{"compound": "1T-hafnium diselenide", "measured": "band gap 1.13 eV (1T octahedral layered)", "method": "DD-PBE0", "computed band gap [eV]": 1.02}